{"formula": "Hf12Si13", "sg": "Pmmn", "xc": "DFT (r2SCAN)", "average volume per atom [A^3/atom]": 16.8}
{"formula": "MgIn2", "sg": "I41/amd", "case": "NM calculation", "xc": "r2SCAN+rVV10", "average volume per atom [A^3/atom]": 23.4}
{"formula": "CuZn3Al2", "sg": "P63/mmc", "xc": "r2SCAN+rVV10", "average volume per atom [A^3/atom]": 14.1}
{"formula": "Mg18GeSe6S13", "sg": "R-3", "xc": "r2SCAN+rVV10", "average volume per atom [A^3/atom]": 18.5}
{"formula": "Tl2Ag7Zn16Al7Te32", "sg": "Cmm2", "xc": "HSEsol", "average volume per atom [A^3/atom]": 29.5}
{"formula": "NaCuO2", "sg": "Cmcm", "xc": "r2SCAN+U+rVV10", "average volume per atom [A^3/atom]": 12.5, "lab value": "NaCuO2 (C2/m): volume 11.45 Å³/atom (diffraction)"}
{"formula": "CoAl", "sg": "P213", "case": "NM calculation", "xc": "DFT (r2SCAN)", "average volume per atom [A^3/atom]": 11.8}
{"formula": "Tl2MgS2", "sg": "Ibam", "xc": "r2SCAN+rVV10", "average volume per atom [A^3/atom]": 26.7}
{"formula": "RhGe", "sg": "Pnma", "xc": "revTPSS", "average volume per atom [A^3/atom]": 14.7, "lab value": "volume 15.01 Å³/atom (diffraction)"}
{"formula": "Ce2HfO5", "sg": "Pnma", "xc": "DFT (r2SCAN)", "average volume per atom [A^3/atom]": 15.9}
{"formula": "CsScO2", "sg": "P4/nmm", "xc": "r2SCAN+rVV10", "average volume per atom [A^3/atom]": 18.9}
{"formula": "CsRbSnGeI4Br2", "sg": "P21", "xc": "r2SCAN+rVV10", "average volume per atom [A^3/atom]": 40.9}
{"formula": "LiAl7O2N6", "sg": "P2/m", "xc": "DFT (r2SCAN)", "average volume per atom [A^3/atom]": 10.4}
{"formula": "ZrCl4", "sg": "P21212", "xc": "r2SCAN+rVV10", "average volume per atom [A^3/atom]": 26.8, "lab value": "ZrCl4 (P2/c): volume 27.82 Å³/atom (diffraction)"}
{"formula": "Sc18Sn4N17", "sg": "P-3m1", "xc": "r2SCAN+rVV10", "average volume per atom [A^3/atom]": 13.1}
{"formula": "Be8B2Cl5F17", "sg": "Pm", "xc": "DFT (r2SCAN)", "average volume per atom [A^3/atom]": 17.2}
{"formula": "LiCu3TiTe4", "sg": "P-43m", "xc": "DFT (r2SCAN)", "average volume per atom [A^3/atom]": 25.1}
{"formula": "Ta4GaSiB4", "sg": "P2/c", "xc": "DFT (r2SCAN)", "average volume per atom [A^3/atom]": 11.7}
{"formula": "TiSiS", "sg": "I4/mmm", "xc": "DFT (r2SCAN)", "average volume per atom [A^3/atom]": 15.0}
{"formula": "NiZn2", "sg": "Cmm2", "xc": "DFT (r2SCAN)", "average volume per atom [A^3/atom]": 12.3}
{"formula": "Sn(SO4)F2", "sg": "P4/n", "xc": "r2SCAN+rVV10", "average volume per atom [A^3/atom]": 16.6}
{"formula": "BaCaNI", "sg": "R3m", "xc": "DFT (r2SCAN)", "average volume per atom [A^3/atom]": 27.0}
{"formula": "NaZn5S5I", "sg": "Pca21", "xc": "r2SCANh", "average volume per atom [A^3/atom]": 22.2}
{"formula": "BaB2S", "sg": "P4/mmm", "xc": "r2SCAN+rVV10", "average volume per atom [A^3/atom]": 19.0}
{"formula": "Cs2CuVTe4", "sg": "Fddd", "xc": "r2SCAN+rVV10", "average volume per atom [A^3/atom]": 37.4}
{"formula": "HfNbO4", "sg": "P21/c", "xc": "DFT (r2SCAN)", "average volume per atom [A^3/atom]": 12.0}
{"formula": "Cs2PbS3", "sg": "P-1", "xc": "DFT (r2SCAN)", "average volume per atom [A^3/atom]": 38.2}
{"formula": "In3GaTe4", "sg": "R3m", "xc": "r2SCAN+rVV10", "average volume per atom [A^3/atom]": 34.4}
{"formula": "Nd4TeSe5", "sg": "P21/m", "xc": "r2SCAN+rVV10", "average volume per atom [A^3/atom]": 27.4}
{"formula": "TlSr2NbO6", "sg": "P21/c", "xc": "DFT (r2SCAN)", "average volume per atom [A^3/atom]": 14.0}
{"formula": "Ge17Se2", "sg": "R-3m", "xc": "r2SCAN+rVV10", "average volume per atom [A^3/atom]": 23.1}
{"formula": "Mo13N24", "sg": "R-3m", "xc": "r2SCAN+rVV10", "average volume per atom [A^3/atom]": 9.4}